PBE0@PBE run on Ga₅AlP₃As₃ [Pm, No. 6], (010) in-plane biaxial strain of +3.6% finished: calculated electronic band gap = 1.7 eV
DFT (PBEsol) run on ordered Zr₀.₅Ti₀.₅Se₂ [I4̄m2, No. 119], +3% strain along the [100] axis, no transverse cell relaxation finished: nearest-neighbor distance averaged over all atoms = 2.556 angstrom, minimum first-shell distance around Ti = 2.507 angstrom, d_max from Ti to its first coordination shell = 2.668 angstrom
PBE+D3 run on ordered Cd₀.₂₅Zn₀.₇₅S₀.₅Te₀.₅ [P4̄m2, No. 115] finished: volume = 25 A^3/atom
MACE-MPA-0 (machine-learned potential) run on ordered MgS₀.₅Se₀.₅ [P4/mmm, No. 123], under uniaxial strain of -0.75% in the [110] direction finished: strain energy E_s = 0.371 meV atom⁻¹, uniaxial stress (+ tensile, − compressive) = -0.832 GPa
SevenNet-l3i5 (machine-learned potential) run on wolframite-type ScTaO₄ [P2/c, No. 13], under uniaxial strain of +1.5% in the [001] direction finished: volume = 12 A^3/atom
HSE06 hybrid DFT run on Sb₆S₂Se₃Te₄ [Cm, No. 8] (remark: doubtful: the gap is so narrow that the bands may be crossed or inverted) finished: calculated direct gap E_g,dir = 0.033 eV
PBE0@PBE run on α-CsSO2F [Pnma], -3% biaxial strain in the (001) plane finished: calculated direct gap E_g,dir = 7.030 eV
MACE-MPA-0 (machine-learned potential) run on titanium iridium oxide TiIrO₄ [Cmmm, No. 65], +3.6% shear, axes [010] and [100] finished: strain energy E_s = 1.313 meV atom⁻¹, shear stress σ_s = 1.042 GPa
DFT (PBE) run on hcp Ir [P6₃/mmc, No. 194] finished: polycrystalline longitudinal sound velocity = 4.922 km/s, transverse wave speed c_T in a polycrystalline solid = 2.530 km/s, Θ_D (elastic) = 345.2 K [lab value: Ir (Fm-3m): longitudinal speed of sound 5.38 km/s (298 K); Ir (fcc, Fm-3m): transverse speed of sound 3050 m/s, Debye temperature 425 K (0 K)]
PET-OMat-S (machine-learned potential) run on tantalum rhenium sulfide TaReS₄ [P6̄m2, No. 187] (remark: doubtful: it includes the strain energy of another functional's geometry) finished: E_form = -0.7 eV atom⁻¹
Stillinger-Weber (force field) run on Cd₃Zn₄S₄Se₃ [R3m, No. 160] finished: lowest Γ-point phonon frequency excluding acoustic modes (imaginary reported as negative) = 35.41 cm⁻¹
BLYP run on W2MoS3Se3, sheet, +2.4% uniaxial strain in its plane, at right angles to a shortest lattice vector (remark: doubtful) finished: E_vac − E_CBM = 3.7 eV
WC run on intermetallic PtAgCuTa [Pmmm, No. 47] finished: E_form = 0.0 eV atom⁻¹
DFT (PBE) run on cubic GeTe finished: shear modulus (VRH average) = 41.88 GPa, polycrystalline Young's modulus (Hill) = 97.92 GPa, stiffness matrix element C11 = 149.9 GPa, stiffness matrix element C12 = -0.94 GPa, stiffness matrix element C44 = 27.63 GPa [lab value: GeTe (R3m): shear modulus 23.4 GPa (ultrasonic pulse-echo time of flight); GeTe (rhombohedral, R3m): Young's modulus 58.5 GPa (ceramic, 300 K, derived from ultrasonic sound velocities)]
DFT (PBE) run on lithium gold copper germanide Li₄Au₃Cu₃Ge₂ [Cm, No. 8] finished: volume = 17 A^3/atom
PET-OMat-S (machine-learned potential) run on ZrTiSn2S8, sheet, +1.5% biaxial strain in its plane finished: strain energy E_s = 4.091 meV atom⁻¹, average in-plane stress (tensile positive) = 1.098 N/m